Calculated properties

Calculations on tetragonal Ti$_3$ZnAl (I4mm) with r²SCAN yield a volume of 16 Å³ per atom.

Calculations on orthorhombic Ti$_2$NbAl (Cmcm) with r²SCAN+rVV10 yield a volume of 17 Å³ per atom.

Calculations on PdPtAgHg (I4/mmm) with r²SCAN yield a volume of 17 Å³ per atom.

With HSE, we obtain for orthorhombic BiCdO$_2$Br (Cmcm) a volume of 20 Å³ per atom.

Calculations on Ni5Al3 (Cmmm) with r²SCAN yield a volume of 11 Å³ per atom.

Calculations on rhombohedral K$_2$ICl$_3$ (R-3m) with GGA-PBE yield a volume of 39 Å³ per atom.

Calculations on monoclinic Tl$_2$FeGaS$_4$ (C2) with r²SCAN+rVV10 yield a volume of 24 Å³ per atom.

Calculations on orthorhombic RbLiCu$_2$Br$_4$ (I222) with r²SCAN+rVV10 yield a volume of 28 Å³ per atom.

With r²SCAN, we obtain for tetragonal YbIrIn$_5$ (P4/mmm) a volume of 23 Å³ per atom. Experiment gives it a volume of 22.57 Å³/atom (diffraction).

Calculations on orthorhombic Ba$_2$IrH$_5$ (Pmn2$_1$) with r²SCAN+rVV10 yield a volume of 16 Å³ per atom.

With r²SCAN, we obtain for hexagonal LuBO$_3$ (P6$_3$/mmc) a volume of 14 Å³ per atom. Measurements on LuBO3 (R-3c) find a volume of 11.31 Å³/atom (diffraction).

Calculations on Cs2RbBiO4 (Pmmn) with r²SCAN+rVV10 yield a volume of 25 Å³ per atom.